Computed values

Experiment gives undoped Li2O (Fm-3m) an optical gap of 6.6 eV (optical absorption). According to HLE16, substitutional Ge on the O site in cubic Li₂O [Fm-3m, No. 225] (1-in-16 replacement) (remark: doubtful) has a calculated largest Eg near the Fermi energy of 2.480 eV.

According to SevenNet-l3i5 (machine-learned potential), Bi substituting for S (next to 1 Ag, 2 Y and 1 Zr) in YAgZrS4 [Imma] (1 in 16) has an energy of substitution of 3.4 eV.

According to DFT-LDA, cubic Al₂CoFe(110) [Fm-3m, No. 225] (10.0 Å thick layer) (remark: doubtful: it includes the strain energy of another functional's geometry) has an E_surf of 2.7 J m⁻².

At the TM level, Ti6MoWSi8 [Cmmm] shows a density of states N(E) averaged over approximately EF ± 0.4 eV of 0.592 states/eV per atom.

At the HISS level, a neutral Co vacancy defect in a sheet of CoITe (36-atom supercell) (remark: doubtful: the cells may be in different spin or electronic states, so their differences needn't come from the stated change) shows a conduction band minimum below the vacuum level of 4.9 eV.

According to DFT (r2SCAN), substitutional Zr on the Sc site in rhombohedral Co₃Hf₂Sc₂ [R-3m, No. 166] (1-in-8 replacement) has a density of states N(E) averaged over approximately EF ± 0.4 eV of 0.526 states/eV per atom.

According to r2SCAN+rVV10, orthorhombic BaCoO₃(010) [Cmcm, No. 63] (9.6 Å thick layer) has a calculated electronic band gap of 0.5 eV.

According to DFT (r2SCAN), tetragonal CHf₃N₄Zr₂ [I4mm, No. 107] has a calculated electronic band gap of 0.0 eV.

At the DFT (r2SCAN) level, triclinic C₃Nb₂Ti₂ [P-1, No. 2] shows an a of 3.117 Å, a b-axis length of 5.327 Å and a unit-cell edge length c of 5.384 Å.

According to BEEF-vdW, orthorhombic CGeSiSn [Pmm2, No. 25] has a density of states N(E) averaged over approximately EF ± 0.2 eV of 0.160 states/eV per atom.

According to HISS, substitutional Ni on the Pt site in tetragonal HfPtRhZn [I-4m2, No. 119] (1-in-8 replacement) has a density of states N(E) averaged over approximately EF ± 0.4 eV of 0.220 states/eV per atom.

According to hybrid DFT (HSE06), trigonal F₆FeLiRa [P312, No. 149] has an average volume per atom of 16 Å^3/atom.

According to optB88-vdW, tetragonal PtRuScSn(100) [I-4m2, No. 119] (10.7 Å thick layer) has a work function φ of 4.2 eV.

At the hybrid DFT (HSE06) level, tetragonal Fe₂Na₂OSe₂ [I4/mmm, No. 139] (remark: doubtful: it includes the strain energy of another functional's geometry) shows a ΔHf of -1.2 eV per atom.

According to SOGGA, Ga2Al2P3Sb [P3m1] has a stiffness matrix element C33 of 155.5 GPa, a stiffness matrix element C44 of 30.97 GPa, a νH of 0.297 and an estimated Vickers hardness (empirical correlation) of 5.354 GPa.

At the DFT (r2SCAN) level, cubic MnRuSiTi [F-43m, No. 216] shows a density of states N(E) averaged over approximately EF ± 0.4 eV of 0.650 states/eV per atom, a spin polarisation in the vicinity of the Fermi level of -92.00 % and a maximum atom-resolved spin moment of 1.257 μ_B.

According to hybrid DFT (HSE06), cubic AgCuScY(110) [F-43m, No. 216] (7.2 Å thick layer) has a calculated electronic band gap of 0.0 eV.

Measurements on Cu2GaSc (Fm-3m) find a = 6.158 Å (diffraction). According to DFT (r2SCAN), Heusler Cu₂GaSc [Fm-3m, No. 225] has an a of 6.131 Å.

According to DFT (r2SCAN), trigonal Cs₃K₂RbSb₂(11-20) [P3m1, No. 156] (15.4 Å thick layer) has an E_surf of 0.3 J m⁻².

According to BLYP, a neutral Ga vacancy defect in hexagonal Ga₂Hf₆Pd [P-62m, No. 189] (27-atom supercell, referenced to the pure elements) (remark: doubtful: it includes the strain energy of another functional's geometry) has an energy of formation of 2.3 eV.

At the DFT-LDA level, Ge substituting for N in SiC2N4 [Pn-3m] (1 in 16) shows a cell spin magnetic moment of 1 μ_B and a maximum atom-resolved spin moment of 0.160 μ_B.

According to DFT (PBEsol), orthorhombic AlAs₄In₃ [Amm2, No. 38] has a calculated E_LUMO − E_HOMO of 0.070 eV.

At the DFT (r2SCAN) level, the (110) surface of W2Cr [I4/mmm] (10.8 Å film) shows an E_surf of 3.4 J m⁻².

According to B1WC, cubic Na3PSe4 [I-43m] has a calculated largest Eg near the Fermi energy of 2.134 eV and a calculated E_LUMO − E_HOMO of 2.134 eV.